Q: What does HISS give for a (0 0 1) slab of Ag2Zn8Ga [C2/m] (slab thickness = 19.0 Å)?
A: The calculated energy band gap is 0.00 eV.

Q: What does TPSS give for Cd2HfSnO6 [P21/c]?
A: The calculated energy band gap is 2.07 eV.

Q: What does PBEsol give for Cd2Pb2P3Sb [C2]?
A: The calculated energy band gap is 0.00 eV.

Task: estimate the HSE06 result for a (1 1 0) slab of HfAlC2 [P4/mmm] (slab thickness = 11.3 Å).
Answer: calculated energy band gap 0.00 eV

Task: estimate the PBEsol+SOC result for the (10-10) surface of GdOs2 [P63/mmc] (4.6 Å film).
Answer: calculated energy band gap 0.00 eV

Q: What does HISS give for the (110) surface of Zr [Fm-3m] (14.2 Å film)?
A: The calculated energy band gap is 0.00 eV.
As measured, bulk Zr (P63/mmc) has a band gap of 0 eV (a metal, no gap).

Q: What does vdW-DF-cx give for the (001) surface of RhAsTe [P213] (6.2 Å film)?
A: The calculated energy band gap is 0.34 eV.

Task: estimate the HSE06 result for a (1 0 0) slab of LaPdGe2Si [I4mm] (slab thickness = 11.1 Å).
Answer: calculated energy band gap 0.00 eV